Computed values

According to MS2, the neutral In_Sc defect in scandium indium aluminum nitride (ScInAl₂N₄) (R3m, rhombohedral) (32-atom cell, from the pure elements) (remark: doubtful: it includes the strain energy of another functional's geometry) has an E_form of 4.6 eV.
At the SevenNet-l3i5 (machine-learned potential) level, cubic Ag₂O (Pn-3m, cubic) shows a volume of 19 Å3/atom. In the lab, it shows a volume of 17.50 Å³/atom (diffraction).
At the DFT-PBEsol level, a PdSeS(001) slab (P2₁/c, monoclinic) (8.4 Å film) shows a WF of 4.9 eV.
At the LAK level, Ti3ZrCrN5 (Cm) (remark: doubtful: it includes the strain energy of another functional's geometry) shows a ΔHf of -1.5 eV/atom.
At the DFT-PBE level, the (11-20) surface of Hf4C3N (R-3m) (4.9 Å film) shows an electronic density of states near the Fermi level (within about 0.2 eV) of 0.467 states/eV per atom.
At the DFT-PBE level, a sheet of Si₅GeAs₃P₃ (remark: doubtful) shows an IP of 5.5 eV.
At the DFT-PBEsol level, a (110) film of indium arsenide (InAs) (about 11 Å thick, with Sb for the outermost As) shows a calculated direct band gap of 0.411 eV.
At the PET-OMat-S (machine-learned potential) level, the neutral v_P defect (next to 1 Al and 3 Ga) in Al₂InGa₃N₃P₃ (P31m, trigonal) (36-atom cell, from the pure elements) shows an E_form of 1.1 eV.
According to DFT-PBEsol, the Sc_Ti defect (next to 2 Ag, 4 Cu and 8 Ti) in intermetallic Ti₂AgCu (P4mm, tetragonal) (1 in 16) has an electronic density of states near the Fermi level (within about 0.4 eV) of 0.621 states/eV per atom.
At the DFT-PBE level, intermetallic CuZn (R-3m, rhombohedral) shows an electronic density of states near the Fermi level (within about 0.2 eV) of 0.269 states/eV per atom and a Fermi velocity averaged over the Fermi surface of 11.49 10⁵ m/s.
According to DFT (LDA), the Br_I defect in potassium sodium iodide (KNaI₂) (R-3m, rhombohedral) (1 in 14) has a calculated largest spacing between adjacent energy levels near the Fermi level of 3.523 eV and a calculated energy gap between occupied and unoccupied states of 3.523 eV.
According to DFT-r2SCAN, the (010) surface of aluminum niobium oxide (AlNbO₄) (Pbcn, orthorhombic) (5.6 Å film) has a surface energy per unit area of 0.9 J/m2.